Simulation summary

With EAM (force field), we obtain for Ti3Mo4 in I4/mmm, No. 139 an average volume per atom of 16.3 A^3/atom.
With r2SCAN, we obtain for CrAl12 in Im-3 a N(E) within ~0.4 eV of E_F of 0.370 states/eV per atom.
Calculations on Nb6MoRu in I4/mmm, No. 139 (+2.4% shear strain between [110] and [001]) with r2SCAN+rVV10 yield a N(E) within ~0.2 eV of E_F of 0.622 states/eV per atom.
With PBEsol, we obtain for Mn4Fe4Co in I4/mmm, No. 139 a lattice parameter a of 8.333 angstrom, a lattice constant c of 2.770 angstrom, a density ρ of 8.670 g cm⁻³ and a ⟨d_NN⟩ of 2.387 angstrom.
Calculations on Pt2Pb5 in R-3m with BEEF-vdW yield a N(E) within ~0.2 eV of E_F of 0.508 states/eV per atom.
With PBEsol, we obtain for trilithium nitride in P6/mmm, No. 191 (+2% biaxial strain in the (0001) plane) (remark: doubtful: two programs disagree under PBEsol) a lowest optical phonon frequency at Γ (imaginary shown as negative) of -37.59 1/cm.
With PET-OMat-S (machine-learned potential), we obtain for LaCrO3 in Pnma (remark: not the ground state) an average volume per atom of 12.3 A^3/atom. Experiment gives LaCrO3 (Pnma) a volume of 11.71 Å³/atom (298 K, diffraction).
Calculations on Y2Pt3PdSn2 in P3m1, No. 156 with PBEsol yield a c33 of 199.1 GPa, a c44 of 51.77 GPa, a Poisson's ratio ν_H in the Hill approximation of 0.325, an isotropic aggregate V_P of 4.264 km s⁻¹, a polycrystalline shear wave velocity of 2.173 km s⁻¹ and an elastic Debye temperature θ_D of 268.4 K.
Calculations on GaS in R-3m (+1.2% uniaxial strain along [11-20]) with r2SCAN+D3(BJ) yield a harmonic mean of the directional hole effective masses of 0.455 m₀, a strain energy of 0.960 meV/atom and an axial stress under uniaxial loading (tensile positive) of 1.271 GPa.
With LDA, we obtain for L10 CoPt in P4/mmm (-1.5% biaxial strain in the (001) plane) a N(E) within ~0.2 eV of E_F of 1.140 states/eV per atom, a mean carrier speed at the Fermi energy of 3.934 10⁵ m/s, a spin polarization near E_F of -43.39 %, a largest atomic spin magnetic moment of 1.659 Bohr magnetons and a mean in-plane normal stress in the tension-positive convention of -7.540 GPa. As measured, CoPt (P4/mmm) has an ordered moment of 1.7 μB (for Co, on a powder).
Calculations on CoSn2 in I4/mcm (+3% uniaxial strain along [100]) with PBEsol yield a N(E) within ~0.2 eV of E_F of 0.493 states/eV per atom, a strain energy of 9.402 meV/atom and an axial stress under uniaxial loading (tensile positive) of 5.669 GPa.
Calculations on MgCr5Te8 in F-43m, No. 216 with HSEsol yield a largest atomic spin magnetic moment of 3.886 Bohr magnetons.
Calculations on La4PdAg3 in Pmm2 (-0.75% biaxial strain in the (001) plane) with r2SCAN yield a lattice parameter a of 4.009 angstrom, a lattice parameter b of 4.856 angstrom, a lattice constant c of 11.46 angstrom, a density ρ of 7.332 g cm⁻³, a ⟨d_NN⟩ of 3.083 angstrom and a shortest La–neighbor distance in the first coordination shell of 3.081 angstrom.
Calculations on SrPtBr6 in R-3, No. 148 with PBEsol yield a lowest optical phonon frequency at Γ (imaginary shown as negative) of 51.40 1/cm, a mean high-frequency relative permittivity of 5.515 and a mean long-wavelength refractive index of 2.348.
With PBEsol, we obtain for Nb4W2RhCu in R-3m (remark: without LO-TO splitting) an ω_max(Γ) of 208 1/cm.
With Stillinger-Weber (force field), we obtain for ordered Zn0.8Hg0.2S0.8Te0.2 in Cm, No. 8 a G_VRH of 27.84 GPa, a modulus of elasticity (Hill average) of 75.22 GPa, a Poisson's ratio ν_H in the Hill approximation of 0.351, an isotropic aggregate V_P of 4.771 km s⁻¹, a polycrystalline shear wave velocity of 2.287 km s⁻¹ and an elastic Debye temperature θ_D of 271.6 K.